Calculated properties

[DFT (r2SCAN)] Fe7Be2 [R-3]: net magnetization = 1.85 Bohr magnetons per atom
[PBE0] BaLu2F8 [C2/c]: theoretical band gap E_g = 9.59 eV
[DFT (r2SCAN)] La6LuY2Ir [Cmcm]: largest atom-resolved magnetic moment = 0.10 μ_B, saturation magnetization = 0.03 T, absolute DOS spin polarization at E_F = 2 %, ferromagnetic stabilization energy relative to the lowest competing magnetic order = 0.0 meV per magnetic atom
[an independent-particle absorption spectrum (r2SCAN+D4, shifted to HSE06's gap)] cadmium germanium diphosphide (CdGeP2) [Pna2_1], gap: HSE06, wavelength: 589, thickness: 500: theoretical absorption onset relative to the band gap = 0.19 eV, difference in optical absorption threshold between polarizations = 0.19 eV, α(589 nm) = 1.41 per μm, theoretical maximum solar cell efficiency for a film 500 nm thick = 20.3 %, refractive index at 589 nm = 3.64, birefringence at a wavelength of 589 nm = 0.098; vs measured: CdGeP2 (I-42d): size of the birefringence 0.0551 (at 850 nm, optically positive, prism); CdGeP2 (chalcopyrite, I-42d): refractive index 3.15 (at 10600 nm)
[DFT (r2SCAN)] zircon-type yttrium vanadate, element: Li: maximum strain on full Li insertion = 2.4 %, average lithium insertion voltage = 1.31 V, interstitial lithium storage capacity = 127 mAh/g
[r2SCAN+U] Mn2MoO6 [P312]: cell volume per atom = 10.9 Å^3/atom
[DFT (r2SCAN)] LiTl(CO3)2 [R-3]: shear modulus μ = 36.5 GPa, tensile modulus = 93 GPa
[DFT (r2SCAN)] TiMnGe [P-62m]: theoretical density = 6.37 g/cm³, decomposition energy ΔE_d (compound minus competing phases) = -100 meV atom⁻¹, cohesive energy (E_coh) = 4.51 eV per atom, DOS(E_F) = 0.36 per eV per atom